Comparing methods with experiment: lattice constant a

### SmTe (Fm-3m)
| source | value | notes |
|---|---|---|
| LDA | 6.269 Å | calculated |
| measured | 6.594 Å | cubic |
| measured | 6.595 Å | NaCl type |
| measured | 6.593 Å | NaCl type, powder, 300 K, X-ray diffraction |

### Cs2NaMnF6 (Fm-3m)
| source | value | notes |
|---|---|---|
| PBE | 8.863 Å | calculated |
| PBEsol | 8.669 Å | calculated |
| measured | 8.762 Å | cubic elpasolite, high-pressure form |

### β-TiCl3
| source | value | notes |
|---|---|---|
| rev-vdW-DF2 | 6.176 Å | calculated |
| PBE+D3(BJ) | 6.18 Å | calculated |
| measured | 6.27 Å | powder |

### anti-Ruddlesden–Popper Ca4As2O
| source | value | notes |
|---|---|---|
| HSE06 | 4.538 Å | calculated |
| PBE | 4.566 Å | calculated |
| r2SCAN | 4.547 Å | calculated |
| measured | 4.537 Å | - |

### SrFe2P2 (I4/mmm)
| source | value | notes |
|---|---|---|
| PBEsol | 3.779 Å | calculated |
| measured | 3.825 Å | crystal structure determination |

### rock-salt LaSb
| source | value | notes |
|---|---|---|
| rev-vdW-DF2 | 6.506 Å | calculated |
| PBE | 6.546 Å | calculated |
| HSE06 | 6.533 Å | calculated |
| measured | 6.47 Å | rock-salt |
| measured | 6.49 Å | rock salt |
| measured | 6.488 Å | NaCl type |

### LaCuO3 (R-3c)
| source | value | notes |
|---|---|---|
| r2SCAN | 5.488 Å | calculated |
| PBEsol | 5.474 Å | calculated |
| measured | 5.499 Å | trigonal |
| measured | 5.499 Å | diffraction |

### GdMn4Al8 (I4/mmm)
| source | value | notes |
|---|---|---|
| PBE+U | 8.861 Å | calculated |
| measured | 8.887 Å | CeMn4Al8 type |

### MgLaGa (P-62m)
| source | value | notes |
|---|---|---|
| PBE | 7.595 Å | calculated |
| PBEsol | 7.481 Å | calculated |
| measured | 7.602 Å | diffraction |

### Ce2CN2O2 (P-3m1)
| source | value | notes |
|---|---|---|
| PBEsol | 3.868 Å | calculated |
| measured | 3.944 Å | powder X-ray diffraction |

### Dy3NiGaS7 (P63)
| source | value | notes |
|---|---|---|
| PBE | 9.558 Å | calculated |
| measured | 9.523 Å | powder XRD |

### TiSe (P63/mmc)
| source | value | notes |
|---|---|---|
| PBEsol | 3.358 Å | calculated |
| measured | 3.566 Å | hexagonal |
| measured | 3.559 Å | NiAs type |
| measured | 3.56 Å | NiAs type (B8) |
| measured | 3.572 Å | NiAs type |

### 1T-VSe2
| source | value | notes |
|---|---|---|
| HSE06 | 3.434 Å | calculated |
| r2SCAN | 3.421 Å | calculated |
| PBE | 3.341 Å | calculated |
| measured | 3.355 Å | CdI2 type |
| measured | 3.359 Å | octahedral coordination |
| measured | 3.356 Å | C6 |

### K2NiF4-type Sr2MoO4
| source | value | notes |
|---|---|---|
| r2SCAN | 3.898 Å | calculated |
| PBEsol | 3.879 Å | calculated |
| PBE | 3.922 Å | calculated |
| measured | 3.917 Å | K2NiF4 type, tetragonal, powder X-ray diffraction |
| measured | 3.918 Å | powder X-ray diffraction |

### BaMnO3 (P63cm)
| source | value | notes |
|---|---|---|
| PBEsol | 9.833 Å | calculated |
| measured | 9.847 Å | diffraction |

### Li2SnF6 (P-31m)
| source | value | notes |
|---|---|---|
| HSE06 | 4.963 Å | calculated |
| PBE | 5.045 Å | calculated |
| PBEsol | 4.954 Å | calculated |
| measured | 4.95 Å | α, Li2ZrF6 type, low-temperature phase |